First-principles data

crystal; symmetry; case; observed; method; result
CoNi3Si4; R3; -; -; PBEsol; "cell parameter a 6.290 Å; unit-cell edge length c 7.648 Å; ρ 6.602 g/cm3; nearest-neighbor distance averaged over all atoms 2.329 Å"
triclinic FeC₂N₂S₂; P1̄; (001)-plane biaxial strain: +1.6%; -; rVV10; "cell parameter a 3.723 Å; unit cell dimension b 5.518 Å; unit-cell edge length c 5.840 Å; ρ 2.555 g/cm3; nearest-neighbor distance averaged over all atoms 1.420 Å; shortest C–neighbor distance in the first coordination shell 1.177 Å"
tetragonal indium bismuthide; P4/nmm; -; a = 5 Å (tetragonal PbO (B10) type, X-ray diffraction); PBE; "cell parameter a 4.972 Å; unit-cell edge length c 5.011 Å; ρ 8.681 g/cm3; nearest-neighbor distance averaged over all atoms 3.167 Å; shortest In–neighbor distance in the first coordination shell 3.167 Å; maximum first-shell bond length around indium 3.933 Å"
Mg2Zn3O5; R3m; at 4.5 GPa; -; PBEsol; "cell parameter a 3.200 Å; unit-cell edge length c 38.88 Å; ρ 4.692 g/cm3; nearest-neighbor distance averaged over all atoms 1.950 Å; shortest Zn–neighbor distance in the first coordination shell 1.952 Å; maximum first-shell bond length around zinc 1.965 Å"
monoclinic AlGa₂As₂Sb; Cm; -1.5% [001] uniaxial strain; -; PBE; "cell parameter a 13.84 Å; unit cell dimension b 4.194 Å; unit-cell edge length c 5.799 Å; ρ 4.758 g/cm3; nearest-neighbor distance averaged over all atoms 2.511 Å; shortest Ga–neighbor distance in the first coordination shell 2.492 Å"
monoclinic niobium platinum telluride NbPtTe₄; P2/m; -; -; r2SCAN+D3(BJ); "cell parameter a 6.016 Å; unit cell dimension b 3.874 Å; unit-cell edge length c 6.961 Å; ρ 8.171 g/cm3; nearest-neighbor distance averaged over all atoms 2.728 Å; lattice angle β of the conventional cell 90.44 degrees"
CdI2; -; sheet; -; PBEsol; "cell parameter a 4.220 Å; nearest-neighbor distance averaged over all atoms 2.975 Å; separation of the outermost nuclei along the surface normal 3.416 Å; shortest Cd–neighbor distance in the first coordination shell 2.975 Å; maximum first-shell bond length around cadmium 2.975 Å"
rhombohedral ordered Cd₀.₅Hg₀.₅Te; R3m; -1.5% [11̄00] uniaxial strain; -; PBEsol; "cell parameter a 4.561 Å; unit-cell edge length c 45.15 Å; ρ 6.884 g/cm3; nearest-neighbor distance averaged over all atoms 2.809 Å; shortest Hg–neighbor distance in the first coordination shell 2.812 Å; maximum first-shell bond length around mercury 2.822 Å"
rhombohedral Ge₉Si₅; R3m; (0001)-plane biaxial strain: +0.8%; -; PBEsol; "cell parameter a 3.976 Å; unit-cell edge length c 67.34 Å; ρ 4.291 g/cm3; nearest-neighbor distance averaged over all atoms 2.408 Å; shortest Si–neighbor distance in the first coordination shell 2.343 Å; maximum first-shell bond length around silicon 2.423 Å"
GaAlN2; Pm; -; -; PBEsol; "cell parameter a 5.067 Å; unit cell dimension b 2.925 Å; unit-cell edge length c 7.168 Å; ρ 5.848 g/cm3; nearest-neighbor distance averaged over all atoms 2.051 Å; lattice angle β of the conventional cell 90.00 degrees"
h-boron nitride; P6₃/mmc; initial space group P63/mmc; a = 2.507, c = 6.671 Å (hexagonal layered, AA' stacking, 300 K, synchrotron powder XRD), density = 2.27 g/cm³ (hexagonal, theoretical density); rev-vdW-DF2; "cell parameter a 2.510 Å; unit-cell edge length c 6.547 Å; ρ 2.307 g/cm3; nearest-neighbor distance averaged over all atoms 1.449 Å; d_min(B–any atom) 1.449 Å"
MoAg6; Fm-3m; -1.5% uniaxial strain along [111]; -; PBEsol; "cell parameter a 8.040 Å; ρ 9.501 g/cm3; nearest-neighbor distance averaged over all atoms 2.823 Å; shortest Ag–neighbor distance in the first coordination shell 2.823 Å; maximum first-shell bond length around silver 2.862 Å; mean strain normal to the load axis 0.558 %"
hexagonal Ag2O; P-3m1; +3% biaxial strain in the (0001) plane; "Ag2O (CdI2 type, P-3m1): a = 3.072, c = 4.941 Å (phase obtained at high temperature and pressure); unstrained Ag2O (Pn-3m): density = 7.143 g/cm³"; r²SCAN; "cell parameter a 3.273 Å; unit-cell edge length c 4.701 Å; ρ 8.822 g/cm3; nearest-neighbor distance averaged over all atoms 2.323 Å; shortest Ag–neighbor distance in the first coordination shell 2.323 Å; maximum first-shell bond length around silver 2.323 Å"
cubic manganese lead oxide Mn₆PbO₈; Fm3̄m; -; -; PBE+U; cell parameter a 9.833 Å
Al2B3N5; C2; +1.5% biaxial strain in the (001) plane; -; PBEsol; "cell parameter a 8.720 Å; unit cell dimension b 4.016 Å; unit-cell edge length c 6.117 Å; ρ 3.376 g/cm3; nearest-neighbor distance averaged over all atoms 1.649 Å; shortest Al–neighbor distance in the first coordination shell 1.849 Å"
WC; P63mc; -; WC (hexagonal, P-6m2): density = 15.8 g/cm³ (X-ray density); LDA; "cell parameter a 3.525 Å; unit-cell edge length c 8.588 Å; ρ 14.08 g/cm3; nearest-neighbor distance averaged over all atoms 2.038 Å; shortest C–neighbor distance in the first coordination shell 2.035 Å; maximum first-shell bond length around carbon 2.170 Å"
orthorhombic lead hafnium niobium oxide Pb₃HfNb₂O₉; Cmmm; (001)-plane biaxial strain: -2%; -; PBEsol; "cell parameter a 5.651 Å; unit cell dimension b 16.82 Å; unit-cell edge length c 4.113 Å; ρ 9.599 g/cm3; nearest-neighbor distance averaged over all atoms 2.155 Å; shortest Pb–neighbor distance in the first coordination shell 2.766 Å"
PdNiSi2; Pmn21; -; -; PBE; "cell parameter a 3.412 Å; unit cell dimension b 5.441 Å; unit-cell edge length c 5.927 Å; ρ 6.679 g/cm3; nearest-neighbor distance averaged over all atoms 2.359 Å; shortest Si–neighbor distance in the first coordination shell 2.358 Å"
rhombohedral MnCdSSe; R3m; (0001)-plane biaxial strain: -2%; -; PBEsol; "cell parameter a 3.702 Å; unit-cell edge length c 19.09 Å; ρ 6.121 g/cm3; nearest-neighbor distance averaged over all atoms 2.605 Å; shortest S–neighbor distance in the first coordination shell 2.540 Å; maximum first-shell bond length around sulfur 2.706 Å"
orthorhombic hafnium tantalum tungsten carbide HfTa₂W₂C₅; Imm2; -; -; r²SCAN; "cell parameter a 3.148 Å; unit cell dimension b 4.459 Å; unit-cell edge length c 15.74 Å; ρ 14.56 g/cm3; nearest-neighbor distance averaged over all atoms 2.209 Å; shortest W–neighbor distance in the first coordination shell 2.192 Å"
trigonal MoZrCN; P3̄m1; (0001)-plane biaxial strain: -1.5%; -; PBEsol; "cell parameter a 2.979 Å; unit-cell edge length c 11.60 Å; ρ 7.946 g/cm3; nearest-neighbor distance averaged over all atoms 2.207 Å; shortest Zr–neighbor distance in the first coordination shell 2.305 Å; maximum first-shell bond length around zirconium 2.350 Å"
trigonal manganese iron germanide Mn₄FeGe₃; P3̄1m; -; -; PBE; "cell parameter a 7.137 Å; unit-cell edge length c 4.917 Å"
monoclinic ordered Hf₀.₅Zr₀.₅N; C2/m; -; -; PBE; "cell parameter a 12.25 Å; unit cell dimension b 3.176 Å; unit-cell edge length c 5.503 Å; ρ 10.34 g/cm3; nearest-neighbor distance averaged over all atoms 2.278 Å; lattice angle β of the conventional cell 116.7 degrees"
triclinic Al₂Ga₃InP₂As₄; P1; P1-type order, 50% pairs of dissimilar atoms; -; PBEsol; "cell parameter a 6.925 Å; unit cell dimension b 6.925 Å; unit-cell edge length c 6.932 Å; ρ 4.516 g/cm3; nearest-neighbor distance averaged over all atoms 2.408 Å"